As measured, Ni (Fm-3m) has an ordered moment of 0.6 μB (for Ni, reduced to saturation at 0 K). At the WC level, Ni shows a density of states within about 0.2 eV of the Fermi level of 1.698 states/eV per atom, a mean Fermi velocity of 2.816 10⁵ m/s, a spin polarisation near the Fermi level of -79.29 % and a largest spin moment on one atom of 0.687 μB. According to PBE+D3(BJ), InCuSn (I4/mmm) has a density of states within about 0.2 eV of the Fermi level of 0.351 states/eV per atom. According to GGA-PBE, HfTiSi4 (F222) has a density of states within about 0.2 eV of the Fermi level of 0.346 states/eV per atom. According to DFT-LDA, AgPd2Sn (F-43m) has a density of states within about 0.2 eV of the Fermi level of 0.421 states/eV per atom and a mean Fermi velocity of 8.700 10⁵ m/s. At the WC level, BaTaO3 (Pm-3m) shows a density of states within about 0.2 eV of the Fermi level of 0.227 states/eV per atom. According to DFT-LDA, MnTe (P63/mmc) (remark: doubtful) has a density of states within about 0.2 eV of the Fermi level of 0.240 states/eV per atom. At the rev-vdW-DF2 level, InAlPI (P4mm) shows a density of states within about 0.2 eV of the Fermi level of 0.361 states/eV per atom and a mean Fermi velocity of 5.823 10⁵ m/s. According to r²SCAN, VMnP (P4/nmm) (remark: doubtful) has a density of states within about 0.2 eV of the Fermi level of 0.757 states/eV per atom, a spin polarisation near the Fermi level of -52.15 % and a largest spin moment on one atom of 2.094 μB. According to DFT-LDA, Pb2CuO2Cl2 (I4/mmm) has a density of states within about 0.2 eV of the Fermi level of 0.158 states/eV per atom. At the GGA-PBEsol level, NiAuSn8 (C222) (-2.4% biaxial strain in the (100) plane) shows a density of states within about 0.2 eV of the Fermi level of 0.380 states/eV per atom, an energy relative to the unstrained cell of 10.93 meV/atom and a mean in-plane stress, positive in tension of -3.139 GPa. At the GGA-PBEsol level, Hf2ZrNbN4 (Cmmm) (-1.5% uniaxial strain along [001]) shows a density of states within about 0.2 eV of the Fermi level of 0.351 states/eV per atom, an energy relative to the unstrained cell of 2.953 meV/atom and a uniaxial stress, positive in tension of -5.648 GPa. According to PBE+SOC, InCu2 (P6/mmm) (using the LaCu2 cell parameters) has a density of states within about 0.2 eV of the Fermi level of 0.410 states/eV per atom and a mean Fermi velocity of 9.457 10⁵ m/s. At the PBE+rVV10L level, a sheet of WReS4 (+1% uniaxial strain in its plane, at right angles to a shortest lattice vector) shows a density of states within about 0.2 eV of the Fermi level of 0.442 states/eV per atom. At the GGA-PBE level, a two-dimensional structure of Hf3VSe8 (remark: doubtful) shows a density of states within about 0.2 eV of the Fermi level of 0.527 states/eV per atom. According to GGA-PBE, CoNiSi2 (Pmn2_1) (+2% (001) biaxial strain) has a density of states within about 0.2 eV of the Fermi level of 0.332 states/eV per atom. According to SCAN, RhCuAl4 (P4/mmm) has a density of states within about 0.2 eV of the Fermi level of 0.450 states/eV per atom.